DFT results

Task: estimate the HSE06 result for N2 Sr1 Ti1 in P4/nmm, #129.
Answer: calculated min. direct gap 1.99 eV, crystallographic density D$_x$ 4.72 g/cm³ and formation energy with respect to competing phases -147 meV per atom
Measurements on N2 Sr1 Ti1 (P4/nmm) find a band gap of 1.63 eV (polycrystal, optical absorption edge).

Task: estimate the HSE06 result for Ge1 K1 La1 S4 in P2$_1$, #4.
Answer: calculated min. direct gap 3.54 eV and calculated fundamental gap including spin–orbit effects 3.44 eV
Experiment gives it a band gap of 3.4 eV (monoclinic).

Q: What does HSE06 give for B2 Ba1 O4 in Pbcn, #60?
A: The calculated min. direct gap is 6.51 eV.

Q: What does HSE06 give for Ag2 Ba1 S4 Si1 in I222, #23?
A: The calculated min. direct gap is 2.28 eV and the calculated fundamental gap including spin–orbit effects is 1.95 eV.
In experiments on Ag2 Ba1 S4 Si1 (I-42m), the smallest direct gap is 2.7 eV (powder, diffuse reflectance) and the band gap is 2.2 eV (powder, diffuse reflectance).

Task: estimate the HSE06 result for orthorhombic La$_2$Ti$_2$O$_7$ in Cmc2$_1$, #36.
Answer: calculated min. direct gap 4.62 eV and calculated fundamental gap including spin–orbit effects 4.45 eV
Experimentally, La2Ti2O7 (monoclinic perovskite, P21) has a band gap of 3.8 eV.

Task: estimate the HSE06 result for Ca2Al2O5 in Ima2.
Answer: calculated min. direct gap 5.30 eV

Task: estimate the HSE06 result for Ca3 Ga2 O6 in Pc, #7.
Answer: calculated min. direct gap 4.89 eV, crystallographic density D$_x$ 3.63 g/cm³ and formation energy with respect to competing phases 57 meV per atom

Q: What does HSE06 give for defect chalcopyrite ZnAl$_2$Te$_4$?
A: The calculated min. direct gap is 2.55 eV and the calculated fundamental gap including spin–orbit effects is 2.18 eV.

Task: estimate the HSE06 result for As4 Be1 Ge2 Zn1 in I$\bar{4}$2m, #121.
Answer: calculated min. direct gap 0.73 eV and calculated fundamental gap including spin–orbit effects 0.35 eV

Q: What does HSE06 give for Ca1 Ge1 Li2 O4 in I$\bar{4}$2m, #121?
A: The calculated min. direct gap is 6.23 eV, the calculated fundamental gap including spin–orbit effects is 6.21 eV, the crystallographic density D$_x$ is 3.63 g/cm³ and the formation energy with respect to competing phases is -4 meV per atom.

Task: estimate the HSE06 result for C$_4$H$_{10}$N$_2$S in P2$_1$/c, #14.
Answer: calculated min. direct gap 5.07 eV

Q: What does HSE06 give for Bi2 O4 Sr1 in C2/m, #12?
A: The calculated min. direct gap is 3.84 eV.

Q: What does HSE06 give for Ge1 Hf2 O8 Zr1 in I$\bar{4}$2m, #121?
A: The calculated min. direct gap is 6.08 eV.

Q: What does HSE06+D3 give for Bi2 Sn1 Te4 in R$\bar{3}$m, #166?
A: The calculated min. direct gap is 0.61 eV, the calculated fundamental gap including spin–orbit effects is 0.06 eV, the crystallographic density D$_x$ is 7.79 g/cm³ and the formation energy with respect to competing phases is 0 meV per atom.
Measurements on Bi2 Sn1 Te4 (R-3m) find a density of 7.49 g/cm³ (trigonal, calculated from lattice parameters).

Q: What does HSE06 give for F1 Ga1 O1 in P4$_1$2$_1$2, #92?
A: The calculated min. direct gap is 5.12 eV, the calculated fundamental gap including spin–orbit effects is 5.12 eV, the crystallographic density D$_x$ is 5.07 g/cm³ and the formation energy with respect to competing phases is 9 meV per atom.

Q: What does HSE06 give for Al1 C1 O1 Sc1 in R$\bar{3}$m, #166?
A: The calculated min. direct gap is 2.43 eV.

Task: estimate the r²SCAN+rVV10 result for In3 S6 Sc1 in Pm, #6.
Answer: calculated min. direct gap 1.70 eV

Q: What does r2SCAN give for Ge2 K1 N3 in Cmc2$_1$, #36?
A: The calculated min. direct gap is 2.29 eV.

Task: estimate the HSE06 result for N3 Sc1 Y2 in C2/c, #15.
Answer: calculated min. direct gap 1.60 eV, calculated fundamental gap including spin–orbit effects 0.99 eV, crystallographic density D$_x$ 5.44 g/cm³ and formation energy with respect to competing phases 56 meV per atom

Task: estimate the HSE06 result for As1 Mg2 P3 Sn2 in C2, #5.
Answer: calculated min. direct gap 1.87 eV and calculated fundamental gap including spin–orbit effects 1.85 eV

Q: What does r2SCAN give for C6 Cs2 N6 Os1 Zn1 in Fm$\bar{3}$m, #225?
A: The calculated min. direct gap is 4.83 eV.

Task: estimate the HSE06 result for F7 Na3 Sn1 in Imma, #74.
Answer: calculated min. direct gap 6.98 eV

Q: What does HSE06 give for olivine LiInGeO$_4$?
A: The calculated min. direct gap is 4.26 eV and the calculated fundamental gap including spin–orbit effects is 4.26 eV.

Task: estimate the HSE06 result for Cl3 Cs1 Mg1 in P6$_3$/mmc, #194.
Answer: calculated min. direct gap 6.80 eV
Measurements on Cl3 Cs1 Mg1 (P63/mmc) find a band gap of 8.5 eV.

Task: estimate the HSE06 result for Cl2 Mg2 S1 in P$\bar{3}$m1, #164.
Answer: calculated min. direct gap 5.40 eV

Q: What does r2SCAN give for O3 Sc2 in R$\bar{3}$, #148?
A: The calculated min. direct gap is 4.79 eV.
Measurements on O3 Sc2 (Ia-3) find a band gap of 6.3 eV.

Task: estimate the HSE06 result for Pb15MnS48 in P1.
Answer: calculated min. direct gap 0.86 eV

Task: estimate the r2SCAN result for chalcopyrite CdSnP$_2$.
Answer: calculated min. direct gap 0.78 eV
Experimentally, it has a band gap of 1.16 eV (chalcopyrite, 300 K, direct, undoped).

Task: estimate the HSE06 result for Ce2 Fe1 O5 in Pnma, #62.
Answer: calculated min. direct gap 0.34 eV

Task: estimate the r²SCAN+U+rVV10 result for fresnoite-type Rb$_2$V$_3$O$_8$.
Answer: calculated min. direct gap 1.70 eV

Q: What does HSE06 give for Br6 Ga2 Sn1 in R3, #146?
A: The calculated min. direct gap is 3.18 eV.

Task: estimate the HSE06 result for Ge4Se9 in Pca21.
Answer: calculated min. direct gap 2.32 eV